We ran r²SCAN+rVV10 on potassium hexabromoplatinate(IV) [P2_1/c, monoclinic] and found that its net magnetization is 0.00 μB/atom.
When Na3Cr2H9 [P-3m1] is calculated with DFT (r2SCAN), the maximum atomic magnetic moment μ_max is 2.03 Bohr magnetons, the magnetization is 0.00 T and the energy of the lowest non-ferromagnetic order relative to the ferromagnetic state is -89 meV per magnetic atom.
When Cs2Ni3S4 [Fmmm, orthorhombic] is calculated with r²SCAN+rVV10, the calculated band gap is 1.14 eV.
We ran hybrid DFT (HSE06) on Ca2AuO2Br [R-3m, rhombohedral] and found that its ΔEf is -2.11 eV per atom.
When GdNi [Cmcm, orthorhombic] is calculated with DFT (r2SCAN), the net magnetization is 3.72 μB/atom. When GdNi (Cmcm) is measured, the saturation moment per atom is 3.7 μB (bulk magnetization).
When TlSe-type thallium indium disulfide [I4/mcm, tetragonal] is calculated with G0W0 with spin-orbit coupling, the calculated band gap is 1.66 eV. In the lab, TlInS2 (C2/c) shows a band gap of 2.2 eV (indirect).
We ran r²SCAN+U on LiNi2F6 [R3] and found that its V/N is 10.7 Å³/atom.
We ran r²SCAN+U on Sr3Cr10O16 [P2_1/m, monoclinic] and found that its ΔEf is -2.36 eV per atom.
We ran DFT (PBE) on LiBaBi [P63/mmc] and found that its V/N is 33.8 Å³/atom.
When SrHgGe [P6_3mc, hexagonal] is calculated with DFT (PBE), the V/N is 27.6 Å³/atom.
When CsSbBr6 [R-3m, rhombohedral] is calculated with DFT (r2SCAN), the optical dielectric constant calculated with r2SCAN is 4.15.
We ran r²SCAN+rVV10 on cubic hafnium(IV) nitride [I-43d, cubic] and found that its V/N is 10.7 Å³/atom. Experiment gives it a volume of 10.75 Å³/atom (diffraction).
When SrMn2P2 [I4/mmm, tetragonal] is calculated with r²SCAN+rVV10, the V/N is 19.4 Å³/atom.
When LiCuSnF6 [R3, rhombohedral] is calculated with DFT (r2SCAN), the net magnetization is 0.00 μB/atom.
We ran hybrid DFT (HSE06) on BiB2O3F3 [P1] and found that its V/N is 11.7 Å³/atom.
When GdRh2Si [Pnma] is calculated with DFT (r2SCAN) (remark: the magnetic order is undecided), the net magnetization is 1.77 μB/atom.
We ran DFT (r2SCAN) on KPrGeSe4 [P2_1, monoclinic] and found that its V/N is 30.2 Å³/atom. In experiments on it, the volume is 29.20 Å³/atom (298 K, diffraction).
We ran DFT (PBE) on NiCoSe2 [P-3m1, trigonal] and found that its net magnetization is 0.00 μB/atom.
We ran r²SCAN+rVV10 on BiTe2O5Cl [P4/mmm, tetragonal] and found that its ρ is 7.40 g/cc, its energy relative to the most stable decomposition products is 145 meV atom⁻¹ and its cohesive energy of the solid is 3.67 eV per atom.
When Li4Mg4Sn3 [P-3m1] is calculated with DFT (r2SCAN), the ρ is 3.56 g/cc, the energy relative to the most stable decomposition products is 32 meV atom⁻¹, the cohesive energy of the solid is 2.42 eV per atom and the electronic DOS g(EF) is 0.18 per eV per atom.
We ran DFT (r2SCAN) on Ce2Cr4Al3C3 [C2/m, monoclinic] and found that its ρ is 5.85 g/cc, its energy relative to the most stable decomposition products is -15 meV atom⁻¹, its cohesive energy of the solid is 4.91 eV per atom and its electronic DOS g(EF) is 0.31 per eV per atom.
We ran DFT (r2SCAN) on MgNi2H3 [Cmce, orthorhombic] and found that its ρ is 5.29 g/cc, its energy relative to the most stable decomposition products is -23 meV atom⁻¹, its cohesive energy of the solid is 3.20 eV per atom and its electronic DOS g(EF) is 0.19 per eV per atom.
We ran r²SCAN+D4 on Si2I5 [P-1, triclinic] and found that its ΔEf is -0.23 eV per atom.
When D022 HfGa3 is calculated with DFT (PBE), the ΔEf is -0.38 eV per atom. When it is measured, the formation enthalpy is -169.6 kJ/mol, or -0.4394 eV/atom (298 K, direct synthesis calorimetry).
When KFe2P2 [I4/mmm, tetragonal] (no spin) is calculated with r²SCAN+rVV10, the ΔEf is -0.40 eV per atom.
When thallium chloride [Pm-3m, cubic] is calculated with HSE06+D3, the V/N is 27.3 Å³/atom. As measured, TlCl (Pm-3m) has a volume of 29.68 Å³/atom (diffraction).
We ran DFT (r2SCAN) on NaGdCuI5 [C2, monoclinic] and found that its ρ is 4.85 g/cc, its energy relative to the most stable decomposition products is 39 meV atom⁻¹ and its cohesive energy of the solid is 3.10 eV per atom.
When Li3Cu8Se8 [P4/mmm, tetragonal] is calculated with r²SCAN+rVV10, the ΔEf is -0.37 eV per atom.
When Mg2FeWO6 [P1, triclinic] is calculated with r²SCAN+U, the V/N is 11.0 Å³/atom.
When FeRh4Al3 [Im-3m] is calculated with DFT (r2SCAN), the ρ is 8.59 g/cc, the energy relative to the most stable decomposition products is -6 meV atom⁻¹, the cohesive energy of the solid is 5.60 eV per atom and the electronic DOS g(EF) is 0.33 per eV per atom.
When N3S3Cl3 [R3m, rhombohedral] is calculated with HSE06+D3, the calculated Eg^dir is 4.29 eV, the ρ is 2.08 g/cc and the energy relative to the most stable decomposition products is 425 meV atom⁻¹. When N3S3Cl3 (phase not stated) is measured, the density is 2.09 g/cm³.
When VP2O7 [P2_1, monoclinic] is calculated with r²SCAN+U (remark: the magnetic order is undecided), the maximum atomic magnetic moment μ_max is 0.82 Bohr magnetons, the magnetization is 0.09 T and the energy of the lowest non-ferromagnetic order relative to the ferromagnetic state is 0.0 meV per magnetic atom.